Si₅Ge₃ (P4̄3m), -2.25% uniaxial strain along [110], other dimensions held by Tersoff (force field) (remark: without LO-TO splitting) -> top optical phonon 518 cm-1
InYAl₂N₄ (indium yttrium aluminum nitride) (P3m1) by GGA-PBE -> density 4.710 g/cm³, mean distance to the nearest neighbour 1.981 Å, lattice constant a 3.395 Å, lattice constant c 11.08 Å, mean distance from the Y site to its 4 nearest neighbours 2.198 Å
Mg3ZnO4 (Pm-3m) by DFT-LDA -> transverse speed of sound in a polycrystal 5.154 km/s, elastic Debye temperature 808.9 K
Al₅Sb₃As₂ (I4̄m2) by PET-OMat-S (machine-learned potential) -> lowest optical phonon at the zone centre (negative if imaginary) 55.18 cm⁻¹
AlB2N3 (Imm2), +1.5% shear strain between [010] and [001] by MACE-MPA-0 (machine-learned potential) -> energy relative to the unstrained cell 1.191 meV/atom, shear stress 3.474 GPa
TiSiO4 (Cmmm) by DFT-LDA -> hole mass (harmonic mean over directions) 1.739 m_e
ReMoO₆ (rhenium molybdenum oxide) (P4/nmm) by SevenNet-l3i5 (machine-learned potential) -> volume 14 Å³/atom
Cd₂Bi₂Se₅ (cadmium bismuth selenide) (P3̄m1) by rev-vdW-DF2 (remark: without LO-TO splitting) -> top optical phonon 178 cm-1
InSb (indium antimonide) (R3̄m), on the lattice of AlSb by DFT-LDA -> density of states within about 0.2 eV of the Fermi level 0.490 states/eV per atom, mean Fermi velocity 14.01 10⁵ m/s
Pd-Ag compound PdAg₃ (Cmmm) by PET-OMat-S (machine-learned potential) -> lowest optical phonon at the zone centre (negative if imaginary) 72.53 cm⁻¹
LiBiO3 (R3c) by GGA-PBE -> hole mass (harmonic mean over directions) 2.007 m_e
ZrS₂ (zirconium disulfide) (Pca2₁), +1.5% uniaxial strain along [100], other dimensions held by RPBE -> mean electron mass 0.78 m_e
Cu-Al compound CuAl₅ (Pmmn), at 4.5 GPa by r²SCAN -> density of states within about 0.4 eV of the Fermi level 0.362 states/eV per atom
MoSSe (Cm), +1.5% biaxial strain in the (100) plane by PBE+D3(BJ) -> calculated band gap 0.6 eV; vs measured: MoSSe (Janus 1H monolayer, P3m1): optical gap = 1.75 eV (monolayer, 77 K, photoluminescence)
Ni₂PBr (P4̄m2) by PET-OMat-S (machine-learned potential) -> elastic constant C44 6.07 GPa, Poisson's ratio (Hill average) 0.408, longitudinal speed of sound in a polycrystal 4.024 km/s, transverse speed of sound in a polycrystal 1.586 km/s, elastic Debye temperature 206.0 K
CrI₂ (chromium(II) iodide) (P2₁), +3% biaxial strain in the (010) plane by SCAN -> largest spin moment on one atom 3.813 μB; vs measured: unstrained CrI2 (Cmc21): ordered moment = 2.95 μB (for Cr, 8 K, time-of-flight neutron powder diffraction)
B1 potassium chloride, -2.4% biaxial strain in the (001) plane by GW (G0W0 from PBE) -> calculated smallest direct gap 7.965 eV; vs measured: unstrained KCl (rocksalt, Fm-3m): band gap = 8.4 eV
Mg₄CdNiO₆ (magnesium cadmium nickel oxide) (P2/m) by DFT-LDA -> energy of formation -2.3 eV/atom
Mg3Cd2Zn3Te8 (Cmm2) by PET-OMat-S (machine-learned potential) -> volume 33 Å³/atom
TiSiTaC3 (C222) by PET-OMAD-S (machine-learned potential) -> bulk modulus 193 GPa
Ga₂PSb (P4̄m2) by SevenNet-0 (machine-learned potential) -> volume 25 Å³/atom
CrMoC (chromium molybdenum carbide) (P3m1), on the lattice of HfMoC by GGA-PBE -> mean distance to the nearest neighbour 2.094 Å, mean distance from the Cr site to its 3 nearest neighbours 2.056 Å
matlockite-type SrFCl (P4/nmm) by SevenNet-l3i5 (machine-learned potential) -> lowest optical phonon at the zone centre (negative if imaginary) 100.6 cm⁻¹
In₄Ga₃AlN₈ (indium gallium aluminum nitride) (Pm) by GGA-PBE -> mean electron mass 0.07 m_e